Simulation summary

EuH₂ in Pnma, #62 | HSE06 | volume in HSE06: 14.03 Å³ per atom | coupling of the nearest spins in HSE06 (positive if ferromagnetic): 2.32 meV | sum of one spin's couplings in HSE06: 9.7 meV | Curie-Weiss temperature in HSE06: 48 K [expt.: volume 14.20 Å³/atom (diffraction), Curie-Weiss temperature 25 K (polycrystal, inverse susceptibility)]
rocksalt EuS | HSE06 | volume in HSE06: 26.65 Å³ per atom | coupling of the nearest spins in HSE06 (positive if ferromagnetic): 0.870 meV | sum of one spin's couplings in HSE06: 10.4 meV | Curie-Weiss temperature in HSE06: 52 K [expt.: volume 26.58 Å³/atom (diffraction), Curie-Weiss temperature 19 K]